Al9Ag2Ti (P4/mmm), Ga_{Al} center (site 4 of 4), 2.78% Ga-doped / DFT (PBEsol) / density of states within about 0.4 eV of the Fermi level 0.415 states/eV per atom
AgSbS2 (P2/c) / DFT (PBEsol) / volume 20.8 Å³/atom; vs measured: AgSbS2 (C2/c): volume = 23.17 Å³/atom (diffraction)
Ca2LiNSe (P4/mmm), C_{N} center, 1 out of 8 / GAM / net spin moment of the cell 1 μB / largest spin moment on one atom 0.399 μB
TiMnO4 (I-4m2), (100) surface, 3.7 Å film / hybrid DFT (HSE06) / net magnetic moment 0.50 μB/atom
CsRbHOCl (Cm), (010) surface, 8.6 Å film / hybrid DFT (HSE06) / calculated smallest direct gap 4.128 eV
ZnHf2C (Cmcm) / PET-MAD-S 1.6 (machine-learned potential) / bulk modulus 132 GPa
Ga2GeS (I-42d), (110) surface, 4.0 Å film / DFT (r2SCAN) / mean distance to the nearest neighbour 2.358 Å / distance between the film's outermost nuclei 3.130 Å / shortest distance between two atoms 2.293 Å
PdMoTi2 (110) surface (Fm-3m), 11.0 Å thick film / EV93 / work function 3.88 eV
Au2Co3Ta2 (0001) surface (R-3m), 6.6 Å thick film / HISS (remark: doubtful) / work function 4.82 eV
tetragonal TcCsO4 (001) surface, 13.9 Å thick film / DFT (r2SCAN) / electron affinity 3.65 eV
AlAs (110) surface, 10.0 Å thick film / SCAN (remark: doubtful: it includes the strain energy of another functional's geometry) / surface energy 0.88 J/m2
Pb6S2SeTe3 (C2/m), neutral Pb_{S} center, calculated in a cell of 36 atoms / hybrid DFT (HSE06) / calculated gap between filled and empty levels 0.000 eV
AgNaF6 (R-3), Mg_{Na} center, 1 out of 4 / DFT (r2SCAN) / calculated widest gap near the Fermi level 0.941 eV / calculated gap between filled and empty levels 0.000 eV
Rh5V4 (100) surface (I4/mmm), 8.0 Å thick film / DFT (r2SCAN) / density of states within about 0.2 eV of the Fermi level 1.281 states/eV per atom
La2Cu2AlGa5 (Amm2) / DFT (PBEsol) / formation energy -0.55 eV/atom
MoV2Si (P42/mmc) / DFT (PBEsol) / formation energy -0.51 eV/atom